Computed values

compound  symmetry  case  experimental value  method  result
enargite (Cu3AsS4)  -  +1% biaxial strain in the (100) plane  Cu3AsS4 (Pmn21): a = 7.399, b = 6.428, c = 6.145 Å (diffraction, on the paper's own axes); unstrained Cu3AsS4 (enargite, Pmn21): density = 4.44 g/cm³  r2SCAN  cell length a 7.316 Å; unit cell dimension b 6.471 Å; unit-cell parameter c 6.188 Å; D_calc 4.464 g/cc; mean NN distance 2.265 Å; minimum first-shell distance around S 2.246 Å
cubic MnZrF6  Fm-3m  +1% biaxial strain in the (001) plane  -  PET-OMat-S (machine-learned potential)  strain energy Es 1.877 meV/atom; average in-plane stress (tensile positive) 1.613 GPa
ZrTiGe2O8  Immm  at 2.5 GPa  -  rigid-ion Morse (force field)  average volume per atom 10.4 Å³ per atom
tetragonal Al4Co  I4/mmm  -  -  r2SCAN  elastic modulus C33 160.9 GPa; elastic modulus C44 60.45 GPa; Poisson's ratio (Voigt–Reuss–Hill average) 0.283; longitudinal acoustic velocity (polycrystalline average) 7.040 km/s; transverse elastic wave velocity in the polycrystal 3.871 km/s; Debye characteristic temperature from elastic data 531.5 K